Computed values

Within DFT-PBEsol, Nb<sub>4</sub>Rh<sub>4</sub>Sn<sub>3</sub>Sb (space group P-43m) (-1% isotropic strain within the (111) plane) is found to have a theoretical electronic band gap of 0.0 eV.
La<sub>2</sub>Rh<sub>2</sub>Ag (space group P2/m) was studied in PBEsol+DMFT, where its theoretical electronic band gap equals 0.0 eV.
NbPd<sub>2</sub> (space group I4/mmm) was studied in DFT-PBEsol, where its DOS within ~0.2 eV of E<sub>F</sub> equals 0.717 states/eV per atom and its Fermi-surface average of v<sub>F</sub> equals 3.253 10⁵ m/s.
AgAl<sub>7</sub> (space group C2/m) was studied in DFT-PBEsol, where its V/N equals 16 A^3/atom.
Within GW (G0W0@r²SCAN), NaLaIn2I6 (space group R3, no. 146) is found to have a theoretical electronic band gap of 4.5 eV.
Within PET-OMAD-S (machine-learned potential), InPS (space group P21/m) is found to have a polycrystalline shear modulus in the Voigt-Reuss-Hill approximation of 30.78 GPa, an aggregate Young's modulus Y (VRH) of 79.59 GPa, a ν<sub>VRH</sub> of 0.293, a polycrystalline longitudinal sound velocity of 4.623 km s⁻¹, a transverse acoustic velocity v<sub>T</sub> in polycrystalline form of 2.502 km s⁻¹ and a Debye temperature from elastic constants of 306.1 K.
Within PET-MAD-S 1.6 (machine-learned potential), Cu<sub>2</sub>HgSnS<sub>3</sub>Te (space group Cm) is found to have a polycrystalline shear modulus in the Voigt-Reuss-Hill approximation of 21.17 GPa, an aggregate Young's modulus Y (VRH) of 56.95 GPa, a highest Γ-point phonon frequency of the simulation cell of 313.1 cm-1, a ν<sub>VRH</sub> of 0.345, a polycrystalline longitudinal sound velocity of 3.877 km s⁻¹ and a transverse acoustic velocity v<sub>T</sub> in polycrystalline form of 1.885 km s⁻¹.
Nb2CuAg3 (space group P-6m2) was studied in DFT-HSE06, where its ΔE<sub>f</sub> equals 0.3 eV atom⁻¹.
SrZrAs<sub>2</sub>O<sub>8</sub> (space group C2/m) (P = 8 GPa) was studied in vdW-DF-cx, where its theoretical min. direct gap equals 3.812 eV.
Within DFT-r2SCAN, Rb<sub>2</sub>InBiBrCl<sub>5</sub> (space group P1) is found to have a m<sub>h</sub>* (harmonic average over directions) of 0.347 mₑ, a highest Γ-point phonon frequency of the simulation cell of 236.8 cm-1 and a ΔH<sub>mix</sub> relative to Rb<sub>2</sub>InBiCl<sub>6</sub> (R3) and Rb<sub>2</sub>InBiBr<sub>6</sub> (R3) of -1.070 meV per atom.
Within DFT (LDA), AgCd2AlTe4 (space group I-42m) (+3% biaxial strain in the (001) plane) is found to have a lowest optical phonon frequency at Γ (imaginary shown as negative) of 34.99 cm-1.
Ga3AlAs3Sb (space group R3m) was studied in GFN1-xTB (tight binding), where its V/N equals 25 A^3/atom.
HgSb<sub>2</sub>Se<sub>2</sub>Cl<sub>2</sub> (space group C2/m) was studied in PET-OMat-S (machine-learned potential) (remark: doubtful: it relaxed to a cell whose proportions differ from the given one's by over 8%), where its ΔE<sub>f</sub> equals -0.5 eV atom⁻¹.
Within DFT-PBEsol, antifluorite magnesium silicide (uniaxial [001] strain of +2.4%) (remark: without LO-TO splitting) is found to have a top zone-centre optical mode of 274 cm-1. As measured, unstrained Mg2Si (Fm-3m) has a highest zone-centre phonon of 267 cm⁻¹ (at 300 K).
ZnTl<sub>2</sub>SnP<sub>4</sub> (space group I-42m) was studied in DFT-r2SCAN, where its highest Γ-point phonon frequency of the simulation cell equals 330.3 cm-1.
Within DFT-r2SCAN, CuAuSn (space group I4/mmm) (uniaxial [110] strain of +4.5%) is found to have an average transverse strain of -1.402 %.
Within PET-OMat-S (machine-learned potential), Pb<sub>3</sub>SSe<sub>2</sub> (space group C2/m) is found to have a lowest optical phonon frequency at Γ (imaginary shown as negative) of 10.03 cm-1.
Sc<sub>4</sub>SbTe<sub>4</sub> (space group C2/m) (uniaxial [001] strain of -3%, laterally clamped) was studied in DFT-r2SCAN (remark: without LO-TO splitting), where its top zone-centre optical mode equals 235 cm-1.
Within DFT (LDA), ScCu<sub>5</sub> (space group F-43m) is found to have a DOS within ~0.2 eV of E<sub>F</sub> of 0.573 states/eV per atom.
Within GFN1-xTB (tight binding), Ag<sub>2</sub>HgCl<sub>2</sub>Br<sub>2</sub> (space group C2) (remark: doubtful: it relaxed to a cell whose proportions differ from the given one's by over 8%) is found to have a transverse acoustic velocity v<sub>T</sub> in polycrystalline form of 0.901 km s⁻¹ and a Debye temperature from elastic constants of 94.06 K.
rock-salt GaTe (space group Fm-3m) (+0.75% biaxial strain in the (001) plane) was studied in DFT-PBEsol (remark: without LO-TO splitting), where its top zone-centre optical mode equals 106 cm-1. Experimentally, unstrained GaTe (C2/m) has a highest zone-centre phonon of 284 cm⁻¹ (Raman scattering).
NaSrInF6 (space group P312) (at 10 GPa) was studied in DFT-r2SCAN, where its lattice parameter along the a axis equals 5.582 Å, its unit-cell parameter c equals 4.561 Å, its density ρ equals 4.579 g/cc, its avg. NN distance r<sub>NN</sub> equals 2.092 Å, its shortest Sr nearest-neighbour distance equals 2.331 Å and its largest Sr–ligand distance in the first coordination shell equals 2.331 Å.
MgPO<sub>3</sub> (space group R-3) was studied in DFT-PBEsol, where its ΔE<sub>f</sub> equals -1.9 eV atom⁻¹.
Within AM05, Ti3N2 (space group R3m) (remark: doubtful: it includes the strain energy of another functional's geometry) is found to have a ΔE<sub>f</sub> of -1.5 eV atom⁻¹.